Within DFT-PBEsol, Mo2LaLiO8 (I-4, tetragonal) (P = 4 GPa) is found to have an a-axis length of 5.197 Å, a unit-cell parameter c of 11.05 Å, a calculated density of 5.184 g/cc and an average nearest-neighbor distance of 1.879 Å.
beta′-MoO3 (P21/c) (+1% biaxial strain in the (001) plane) was studied in DFT-PBEsol, where its a-axis length equals 7.328 Å, its cell parameter along the b axis equals 7.726 Å, its unit-cell parameter c equals 10.73 Å, its calculated density equals 4.304 g/cc, its average nearest-neighbor distance equals 1.768 Å and its shortest bond length from O to its first coordination sphere equals 1.733 Å. Experiment gives MoO3 (P21/c) a = 7.425 Å (neutron powder diffraction, on the paper's own axes). Experiment gives unstrained MoO3 (orthorhombic, Pnma) a density of 4.69 g/cm³.
Within DFT-PBE, Ni6FeMn (P4/mmm, tetragonal) (under biaxial strain of +2% in the (001) plane) is found to have an a-axis length of 3.630 Å, a unit-cell parameter c of 6.947 Å, a calculated density of 8.396 g/cc, an average nearest-neighbor distance of 2.501 Å, a shortest bond length from Ni to its first coordination sphere of 2.490 Å and a longest center-to-vertex distance in the Ni coordination polyhedron of 2.567 Å.
Within PBE+U, MnV7O12 (R-3, rhombohedral) is found to have an a-axis length of 10.56 Å and a unit-cell parameter c of 6.610 Å.
Within DFT-PBE, PbTiBa2O6 (P4/mmm, tetragonal) (P = 5 GPa) is found to have an a-axis length of 4.144 Å, a unit-cell parameter c of 8.234 Å, a calculated density of 7.348 g/cc, an average nearest-neighbor distance of 2.177 Å, a shortest bond length from O to its first coordination sphere of 1.910 Å and a longest center-to-vertex distance in the O coordination polyhedron of 2.072 Å.
AlSc2As3 (P-6m2, hexagonal) was studied in DFT-PBEsol, where its a-axis length equals 3.781 Å, its unit-cell parameter c equals 9.557 Å, its calculated density equals 4.794 g/cc and its average nearest-neighbor distance equals 2.693 Å.
Within DFT-PBEsol, InGaAlP3 (P3m1) (-2% biaxial strain in the (0001) plane) is found to have an a-axis length of 3.873 Å, a unit-cell parameter c of 9.831 Å, a calculated density of 3.959 g/cc, an average nearest-neighbor distance of 2.374 Å, a shortest bond length from Ga to its first coordination sphere of 2.359 Å and a longest center-to-vertex distance in the Ga coordination polyhedron of 2.368 Å.
SnCa2O4 (Pbam, orthorhombic) (ε_[001] = -1%, uniaxial) was studied in DFT-PBE, where its a-axis length equals 5.796 Å, its cell parameter along the b axis equals 9.872 Å, its unit-cell parameter c equals 3.270 Å, its calculated density equals 4.666 g/cc, its average nearest-neighbor distance equals 2.177 Å and its shortest bond length from Sn to its first coordination sphere equals 2.060 Å. In the lab, SnCa2O4 (orthorhombic Pb2PtO4-type, Pbam) shows a = 5.75, b = 9.699, c = 3.266 Å (powder XRD, on the paper's own axes).